Simulation summary

Q: What does HSE06, Reuss's bound, as under hydrostatic pressure give for BaV2O6·H2O in P2_12_12_1?
A: The incompressibility is 26 GPa.

Q: What does HSEsol give for rocksalt ytterbium monosulfide in Fm-3m?
A: The incompressibility is 62 GPa.
As measured, YbS (Fm-3m) has a bulk modulus of 74 GPa.

Task: estimate the RPA result for O'3-NaNiO2 in C2/m (on the r2SCAN+U structure).
Answer: incompressibility 124 GPa
In experiments on it, the bulk modulus is 119.6 GPa (monoclinic Jahn-Teller distorted layered, 290 K, high-pressure neutron powder diffraction).

Task: estimate the vdW-DF-cx result for orthorhombic tin selenide in Pnma.
Answer: incompressibility 37 GPa
In experiments on SnSe (Pnma), the bulk modulus is 39.8 GPa (GeS-type orthorhombic (Phase I), powder, 300 K, EOS fit to synchrotron XRD P-V data).

Task: estimate the BEEF-vdW result for CeB6 (cerium hexaboride) in Pm-3m.
Answer: incompressibility 166 GPa
In experiments on CeB6 (Pm-3m), the bulk modulus is 168 GPa (CsCl-type).

Q: What does BLYP, under hydrostatic pressure give for ilmenite FeTiO3 in R-3?
A: The incompressibility is 165 GPa.
In experiments on it, the bulk modulus is 170 GPa (ilmenite, refined with K' = 8).

Q: What does DFT (PBE) give for rocksalt sodium bromide in Fm-3m?
A: The incompressibility is 20 GPa.
Experimentally, it has a bulk modulus of 19.5 GPa (ultrasonic).

Task: estimate the DFT (PBEsol) result for Mg10Si3O14(OH)4 in Pnn2.
Answer: incompressibility 144 GPa
As measured, Mg10Si3O14(OH)4 (superhydrous phase B, Pnnm) has a bulk modulus of 132.2 GPa (300 K, Birch-Murnaghan fit, pressure derivative fixed at 5.8, in situ X-ray diffraction).

Q: What does PBE+D3, Reuss's bound, as under hydrostatic pressure give for Li2B4O7 (lithium tetraborate) in I4_1cd?
A: The incompressibility is 35 GPa.

Q: What does r2SCAN+rVV10, Reuss's bound at 300 K give for rock-salt BaS in Fm-3m?
A: The incompressibility is 45 GPa.
In the lab, it shows a bulk modulus of 55.6 GPa.

Q: What does PET-OMAD, Reuss's bound at 300 K, on a structure that the potential relaxed and DFT didn't give for rutile ZnF2 in P42/mnm?
A: The incompressibility is 99 GPa.
As measured, it has a bulk modulus of 110.54 GPa (rutile, 298 K, adiabatic, Hill average of single-crystal constants, ultrasonic pulse).

Q: What does revPBE give for LiN3 in C2/m?
A: The incompressibility is 29 GPa.
In experiments on it, the bulk modulus is 19.1 GPa (equation of state).

Task: estimate the r2SCAN+rVV10 result for HfB2O5 in P21/c.
Answer: incompressibility 245 GPa
When it is measured, the bulk modulus is 223 GPa (single crystal, synchrotron single-crystal X-ray diffraction in a diamond anvil cell).

Task: estimate the r2SCAN, Reuss's bound at 300 K result for ferroelectric sodium nitrite.
Answer: incompressibility 23 GPa
Measurements on it find a bulk modulus of 21.9 GPa (single crystal, diamond-anvil single-crystal XRD).

Task: estimate the DFT (PBEsol) result for chalcopyrite zinc germanium arsenide in I-42d.
Answer: incompressibility 68 GPa

Q: What does revPBE+D3 give for NaI in Fm-3m?
A: The incompressibility is 19 GPa.
In experiments on it, the bulk modulus is 16.1 GPa (295 K, average of room-temperature measurements in Landolt-Börnstein).

Q: What does r2SCAN+D4 give for L12 NbRh3?
A: The incompressibility is 281 GPa.

Q: What does r2SCAN0 give for B2 nickel monoaluminide?
A: The incompressibility is 185 GPa.
Experiment gives NiAl (Pm-3m) a bulk modulus of 166 GPa.

Task: estimate the PBE+D3, Reuss's bound, as under hydrostatic pressure result for Cs2W3O9(TeO3) in P6_3.
Answer: incompressibility 43 GPa

Task: estimate the r2SCAN meta-GGA result for benitoite (BaTiSi3O9).
Answer: incompressibility 120 GPa
As measured, it has a bulk modulus of 117.9 GPa (benitoite, low-pressure hexagonal, single crystal, single-crystal X-ray diffraction compression).

Q: What does RPBE give for orthorhombic perovskite sodium manganese trifluoride?
A: The incompressibility is 52 GPa.

Q: What does BEEF-vdW give for C15 ZrCr2 in Fd-3m?
A: The incompressibility is 179 GPa.
Experimentally, it has a bulk modulus of 162 GPa (C15).

Task: estimate the DFT (PBE) result for YNi2B2C (yttrium nickel borocarbide) in I4/mmm.
Answer: incompressibility 183 GPa
Experiment gives YNi2B2C (I4/mmm) a bulk modulus of 201.6 GPa (single crystal, 77 K, from ultrasonic single-crystal elastic constants).

Q: What does revTPSS, Reuss's bound, as under hydrostatic pressure give for alpha-quartz-type gallium arsenate?
A: The incompressibility is 28 GPa.